{"formula": "zinc aluminate spinel", "sg": "Fd-3m", "xc": "r2SCAN", "volume [Å³ per atom]": 9.4, "measured": "volume = 9.44 Å³/atom (diffraction)"}
{"formula": "cubic cerium mononitride", "sg": "Fm-3m", "xc": "r2SCAN", "volume [Å³ per atom]": 16.4, "measured": "volume = 15.73 Å³/atom (diffraction)"}